Computed values

In experiments on MgCr2O4 (I41/amd), the ordered moment is 2.08 μB (for Cr, neutron diffraction).
Task: estimate the PBE+U result for MgCr2O4 (space group I41/amd).
Answer: maximum local spin moment 2.967 Bohr magnetons

Experiment gives MoSSe (P3m1) a band gap of 1.96 eV (film, 1 layer, 13 K, scanning tunnelling spectroscopy).
Q: What does HSE06@PBE give for a sheet of MoSSe (space group P-3m1) (4 layers)?
A: The calculated E_gap is 1.2 eV.

Task: estimate the MACE-MPA-0 (machine-learned potential) result for Ti₅Ni₃Si₈ (space group Pm).
Answer: average volume per atom 14 A^3/atom

Q: What does PBEsol give for an atomically thin sheet of 1T-HfS₂ (3 layers)?
A: The IP is 6.4 eV.